First-principles data

Crystal  Symmetry  Case  expt.  Method  Remark  Result
WNbS2Se2  P3m1  -  -  vdW-DF-cx  -  DOS within ~0.4 eV of EF 0.385 states/eV per atom
TaWGe2Si2(010) surface  Amm2  7.0 Å film  -  DFT-r2SCAN  -  DOS within ~0.2 eV of EF 0.622 states/eV per atom
Hf3Zr2N5  Immm  neutral N vacancy (site 2 of 3), 30-atom cell, from the pure elements  -  MACE-MPA-0 (machine-learned potential)  -  formation enthalpy 3.2 eV
Ge2CO2  I-4m2  sheet, 5 layers  -  SCAN  doubtful  hole effective mass (harmonic mean over directions) 0.552 m0
B2 ScAg  Pm-3m  -  formation enthalpy = -0.272 eV/atom  DFT-PBEsol  -  E_f -0.3 eV atom⁻¹
Cs2SnBr2I4  Imm2  (110) surface, 13.2 Å film  -  HSE06@PBE  -  ionization potential (IP) 6.3 eV
Ga2TeSe  P3m1  two-dimensional structure, 1 layer  -  PBE+D3(BJ)  -  E_f -0.4 eV atom⁻¹
Hg2ZnTe3(010) surface  Imm2  13.3 Å film  -  DFT-PBEsol  -  electron affinity χ 4.1 eV
Hf2ZrS6  C2/m  two-dimensional structure, 2 layers  -  SevenNet-l3i5+D3(BJ) (machine-learned potential)  -  energy of cleavage 0.4 J m⁻²
Cu2FeSnS4  Fmm2  Pd substituting for Cu, 1 in 8  -  DFT-PBE  doubtful  total spin magnetic moment of the cell 0.004 Bohr magnetons; largest atomic spin magnetic moment 2.844 Bohr magnetons
thallium fluoride-I  -  two-dimensional structure, 2 layers  -  rev-vdW-DF2  -  ionization potential (IP) 5.8 eV
W3S5Te  -  neutral W vacancy (next to 5 S and 1 Te) in a sheet, 27-atom cell  -  DFT-PBEsol  -  vertical distance between the top and bottom atoms 3.609 Å; mean radial displacement of the defect's first coordination shell (positive outward) -0.055 Å; largest atomic shift in the host crystal 0.582 Å